When ordered PtGeS0.5Se1.5 [I4/mmm] (pressurized to 4 GPa) is calculated with DFT-r2SCAN, the lattice constant a is 5.277 Å, the lattice constant c is 10.38 Å, the density is 9.237 g/cm³, the mean distance to the nearest neighbour is 2.569 Å and the mean distance from the Pt site to its 6 nearest neighbours is 2.624 Å.
When Pb3Si13 [R3m] (pressurized to 4 GPa) is calculated with DFT-r2SCAN, the lattice constant a is 3.953 Å, the lattice constant c is 78.46 Å, the density is 4.628 g/cm³, the mean distance to the nearest neighbour is 2.368 Å, the shortest distance from Si to its first shell of neighbours is 2.300 Å and the longest distance from Si to its first shell of neighbours is 2.612 Å.
We ran DFT-r2SCAN on InGe2Te3 [Immm] ((001) in-plane biaxial strain of +3%) and found that its lattice constant a is 4.416 Å, its lattice constant b is 6.187 Å, its lattice constant c is 12.67 Å, its density is 6.169 g/cm³, its mean distance to the nearest neighbour is 3.023 Å and its shortest distance from Ge to its first shell of neighbours is 2.999 Å.
When GeSi12C [R3m] is calculated with DFT-r2SCAN, the lattice constant a is 3.764 Å, the lattice constant c is 64.74 Å, the density is 2.644 g/cm³, the mean distance to the nearest neighbour is 2.261 Å, the shortest distance from Si to its first shell of neighbours is 1.911 Å and the longest distance from Si to its first shell of neighbours is 2.394 Å.
When Sc3Ti5N8 [R-3m] is calculated with DFT-r2SCAN, the lattice constant a is 6.116 Å, the lattice constant c is 15.04 Å, the density is 4.973 g/cm³, the mean distance to the nearest neighbour is 2.145 Å, the shortest distance from Sc to its first shell of neighbours is 2.204 Å and the longest distance from Sc to its first shell of neighbours is 2.208 Å.
When FeMnYGe2 [I-4m2] ((001) in-plane biaxial strain of +0.75%) is calculated with DFT-PBEsol, the lattice constant a is 3.917 Å, the lattice constant c is 10.39 Å, the density is 7.186 g/cm³, the mean distance to the nearest neighbour is 2.501 Å, the shortest distance from Fe to its first shell of neighbours is 2.364 Å and the longest distance from Fe to its first shell of neighbours is 2.364 Å.
We ran DFT-PBEsol on ordered Sn0.5Si0.5O2 [Cmmm] and found that its lattice constant a is 6.275 Å, its lattice constant b is 6.437 Å, its lattice constant c is 2.956 Å, its density is 5.862 g/cm³ and its mean distance to the nearest neighbour is 1.839 Å.
We ran r²SCAN+D3(BJ) on ZrO3 [Cmcm] (pressurized to 4.5 GPa) and found that its lattice constant a is 3.971 Å, its lattice constant b is 13.84 Å, its lattice constant c is 3.264 Å, its density is 5.156 g/cm³, its mean distance to the nearest neighbour is 1.822 Å and its mean distance from the O site to its first shell of neighbours is 1.954 Å.
When BiCoLa2Ca [Imma] ((001) in-plane biaxial strain of -0.5%) is calculated with DFT-r2SCAN, the lattice constant a is 7.492 Å, the lattice constant b is 10.20 Å, the lattice constant c is 7.636 Å, the density is 6.665 g/cm³, the mean distance to the nearest neighbour is 2.820 Å and the shortest distance from Bi to its first shell of neighbours is 3.696 Å.
When Pb2HfO4 [I4/mmm] (at 15 GPa) is calculated with DFT-HSE06, the lattice constant a is 3.982 Å, the lattice constant c is 12.45 Å, the density is 11.06 g/cm³, the mean distance to the nearest neighbour is 2.094 Å and the mean distance from the Pb site to its first shell of neighbours is 2.277 Å.
We ran DFT-PBEsol on PbMgSSe [R3m] (-1.2% [0001] uniaxial strain) and found that its lattice constant a is 4.000 Å, its lattice constant c is 19.75 Å, its density is 6.235 g/cm³, its mean distance to the nearest neighbour is 2.757 Å, its shortest distance from Pb to its first shell of neighbours is 2.966 Å and its longest distance from Pb to its first shell of neighbours is 2.993 Å.
When Pt5Ir [C2/m] (pressurized to 4 GPa) is calculated with DFT-r2SCAN, the lattice constant a is 9.146 Å, the lattice constant b is 2.765 Å, the lattice constant c is 7.814 Å, the density is 21.68 g/cm³, the mean distance to the nearest neighbour is 2.730 Å and the shortest distance from Pt to its first shell of neighbours is 2.716 Å.
When AgPt5P [P4/mmm] is calculated with DFT-r2SCAN, the lattice constant a is 3.921 Å, the lattice constant c is 7.074 Å, the density is 17.01 g/cm³ and the mean distance to the nearest neighbour is 2.526 Å.
We ran DFT-PBEsol on PdPbF6 [R-3m] and found that its lattice constant a is 7.275 Å, its lattice constant c is 6.940 Å, its density is 6.697 g/cm³ and its mean distance to the nearest neighbour is 2.015 Å.
We ran rVV10 on copper molybdate [C2/c] and found that its lattice constant a is 6.561 Å, its lattice constant b is 12.67 Å, its lattice constant c is 4.770 Å, its density is 5.097 g/cm³, its mean distance to the nearest neighbour is 1.848 Å and its β of the conventional cell is 132.7 °.
We ran HSE06+D3 on BF2 [P2_1/c] and found that its lattice constant a is 4.769 Å, its lattice constant b is 6.545 Å, its lattice constant c is 6.355 Å, its density is 1.979 g/cm³, its mean distance to the nearest neighbour is 1.322 Å and its β of the conventional cell is 124.3 °. In experiments on it, a = 4.826 Å (single crystal, single-crystal X-ray diffraction, on the paper's own axes) and the density is 1.92 g/cm³ (monoclinic, calculated from unit cell).
When Re2Ba6N6O [R-3] is calculated with DFT-PBEsol, the lattice constant a is 8.050 Å, the lattice constant c is 17.09 Å, the density is 6.732 g/cm³, the mean distance to the nearest neighbour is 2.220 Å, the shortest distance from N to its first shell of neighbours is 1.810 Å and the longest distance from N to its first shell of neighbours is 1.810 Å.
We ran DFT-HSE06 on Li4HF3 [Pm-3m] and found that its lattice constant a is 4.012 Å, its density is 2.205 g/cm³, its mean distance to the nearest neighbour is 2.006 Å, its shortest distance from Li to its first shell of neighbours is 2.006 Å and its longest distance from Li to its first shell of neighbours is 2.006 Å.
We ran DFT-r2SCAN on Mo2InGaO8 [Imm2] and found that its lattice constant a is 6.569 Å, its lattice constant b is 6.630 Å, its lattice constant c is 6.254 Å, its density is 6.150 g/cm³, its mean distance to the nearest neighbour is 1.961 Å and its shortest distance from Mo to its first shell of neighbours is 1.878 Å.
When zinc telluride [P6_3mc] ((0001) in-plane biaxial strain of -1%) is calculated with DFT-r2SCAN, the lattice constant a is 4.272 Å, the lattice constant c is 14.24 Å, the density is 5.697 g/cm³, the mean distance to the nearest neighbour is 2.630 Å, the shortest distance from Te to its first shell of neighbours is 2.630 Å and the longest distance from Te to its first shell of neighbours is 2.650 Å. Experimentally, unstrained ZnTe (zincblende, F-43m) has a density of 5.636 g/cm³.
We ran DFT-HSE06 on chalcopyrite ZnSiAs2 [I-42d] (-1.2% biaxial strain in the (110) plane) and found that its lattice constant a is 5.610 Å, its lattice constant c is 10.79 Å, its density is 4.759 g/cm³, its mean distance to the nearest neighbour is 2.369 Å, its shortest distance from Zn to its first shell of neighbours is 2.442 Å and its longest distance from Zn to its first shell of neighbours is 2.458 Å. Experiment gives unstrained ZnSiAs2 (chalcopyrite, I-42d) a = 5.61, c = 10.88 Å (298 K) and a density of 4.7 g/cm³.
We ran DFT-r2SCAN on Ga2In2GeO8 [C2/m] and found that its lattice constant a is 12.95 Å, its lattice constant b is 3.152 Å, its lattice constant c is 9.747 Å, its density is 5.817 g/cm³, its mean distance to the nearest neighbour is 1.880 Å and its β of the conventional cell is 125.2 °.
When BaInO3 [Pm-3m] is calculated with DFT-r2SCAN, the lattice constant a is 4.223 Å, the density is 6.616 g/cm³ and the mean distance to the nearest neighbour is 2.287 Å.
When TiSe5 [Cmcm] ((010) in-plane biaxial strain of +2.4%) is calculated with r²SCAN+D3(BJ), the lattice constant a is 3.648 Å, the lattice constant b is 13.29 Å, the lattice constant c is 12.42 Å, the density is 4.882 g/cm³, the mean distance to the nearest neighbour is 2.499 Å and the shortest distance from Ti to its first shell of neighbours is 2.627 Å.
When V2CrMo3Mn6 [I4mm] (at 1.5 GPa) is calculated with DFT-r2SCAN, the lattice constant a is 4.054 Å, the lattice constant c is 17.84 Å, the density is 8.736 g/cm³, the mean distance to the nearest neighbour is 2.466 Å, the shortest distance from Mn to its first shell of neighbours is 2.424 Å and the longest distance from Mn to its first shell of neighbours is 2.867 Å.
When FeRbO6I [P312] (pressurized to 5 GPa) is calculated with DFT-HSE06 (remark: doubtful: two programs disagree under PBEsol), the lattice constant a is 4.950 Å.
When Np2Rh2Sn [P4/mbm] is calculated with DFT-PBEsol, the lattice constant a is 7.443 Å, the lattice constant c is 3.569 Å, the density is 13.42 g/cm³, the mean distance to the nearest neighbour is 2.765 Å, the shortest distance from Rh to its first shell of neighbours is 2.736 Å and the longest distance from Rh to its first shell of neighbours is 2.909 Å.
When Ni11SbAs2 [Amm2] is calculated with DFT-PBE, the lattice constant a is 4.130 Å, the lattice constant b is 18.31 Å and the lattice constant c is 4.363 Å.
When ZnCu2GeSTe3 [Amm2] (pressurized to 3 GPa) is calculated with DFT-r2SCAN, the lattice constant a is 8.250 Å, the lattice constant b is 8.136 Å, the lattice constant c is 11.35 Å, the density is 5.928 g/cm³, the mean distance to the nearest neighbour is 2.369 Å and the shortest distance from S to its first shell of neighbours is 2.224 Å.
When Ge5Te6 [R-3m] ((0001) in-plane biaxial strain of +2%) is calculated with r²SCAN+rVV10, the lattice constant a is 4.161 Å, the lattice constant c is 60.21 Å, the density is 6.229 g/cm³, the mean distance to the nearest neighbour is 2.852 Å, the shortest distance from Te to its first shell of neighbours is 2.803 Å and the strain normal to the (0001) plane is -2.545 %.
When InAuNi2 [P4/mmm] is calculated with DFT-r2SCAN, the lattice constant a is 4.009 Å, the lattice constant c is 3.585 Å, the density is 12.37 g/cm³, the mean distance to the nearest neighbour is 2.689 Å, the shortest distance from In to its first shell of neighbours is 2.689 Å and the longest distance from In to its first shell of neighbours is 2.835 Å.
When Ni2ZrTi [C2/m] (at 5 GPa) is calculated with DFT-r2SCAN, the lattice constant a is 9.603 Å, the lattice constant b is 3.080 Å, the lattice constant c is 7.914 Å, the density is 7.278 g/cm³, the mean distance to the nearest neighbour is 2.511 Å and the shortest distance from Zr to its first shell of neighbours is 2.580 Å.